Computed values

At the GGA-PBEsol level, HfMn2 (P63/mmc) shows a cell volume per atom of 13.5 Å^3/atom. When it is measured, the volume is 14.79 Å³/atom (diffraction). At the GGA-PBEsol level, S2 Se3 Te3 Zn8 (Pm, #6) shows a formation enthalpy of -0.51 eV/atom. At the GGA-PBEsol level, zircon-type ScPO4 (I41/amd) (remark: without LO-TO splitting) shows a highest-frequency Γ mode without LO–TO splitting of 1055 cm⁻¹. At the GGA-PBEsol level, Co1 Fe1 Mn1 Ni1 (P3m1, #156) (remark: doubtful) shows a largest atomic spin magnetic moment of 1.277 μB. At the r²SCAN level, lacunar spinel V4GaS8 (F-43m, #216) shows a formation enthalpy of -1.14 eV/atom. According to vdW-DF, Cu2 Mg1 O4 Zn1 (Pm, #6) has a magnetic moment of 0.03 μ_B/atom. At the GGA-PBEsol level, O8 Si1 Sn3 (P2, #3) (uniaxial strain ε = +2% along [100]) shows a lattice parameter along the a axis of 4.678 Å, a b lattice parameter of 5.548 Å, a cell parameter along the c axis of 5.036 Å, a density ρ of 6.511 g/cc, a ⟨dNN⟩ of 1.904 Å and a minimum first-shell distance around O of 1.791 Å. According to LDA, Hf3 S8 V1 (P-3m1, #164) (+1% equibiaxial strain in (0001)) has a magnetic moment of 0.08 μ_B/atom. At the RPBE level, lanthanum monoxide (LaO) (Fm-3m, #225) shows a DOS near EF (about ±0.2 eV) of 0.417 states/eV per atom and a mean Fermi speed of 8.496 10⁵ m/s. At the GW (G0W0@PBEsol) level, rutile-type zirconium(IV) oxide (lattice fixed to that of SnO2) shows a calculated smallest direct gap of 5.302 eV. In the lab, unstrained ZrO2 (monoclinic, P21/c) shows a smallest direct gap of 5.3 eV (electron energy loss spectroscopy). At the GGA-PBEsol level, a sheet of ZrSn3S8 (+1.2% biaxial strain in its plane) shows a calculated smallest direct gap of 1.123 eV. At the PW91 level, Hg2 Mg2 S3 Se1 (P3m1, #156) shows a formation enthalpy of -0.78 eV/atom. According to GGA-PBEsol, Al1 N2 Sc1 (P3m1, #156) (uniaxial strain ε = -2.4% along [11-20]) has a lattice parameter along the a axis of 3.317 Å, a cell parameter along the c axis of 5.188 Å, a density ρ of 3.406 g/cc, a ⟨dNN⟩ of 1.934 Å, a minimum first-shell distance around N of 1.882 Å and a longest N–X distance (X = first-shell neighbor) of 2.145 Å. According to SevenNet-l3i5 (machine-learned potential), Ge4 Sn1 (I-4m2, #119) has a K0 of 56 GPa. According to GGA-PBE, Ni3 Pt1 (Cmmm, #65) (applied [010]–[100] shear of +4.5%) has a ⟨dNN⟩ of 2.539 Å, a minimum first-shell distance around Pt of 2.539 Å and a longest Pt–X distance (X = first-shell neighbor) of 2.641 Å. At the GGA-PBEsol level, Mo1 O12 Te1 W2 (Pmmm, #47) shows a lattice parameter along the a axis of 3.797 Å, a b lattice parameter of 7.588 Å, a cell parameter along the c axis of 7.593 Å, a density ρ of 5.944 g/cc and a ⟨dNN⟩ of 1.895 Å.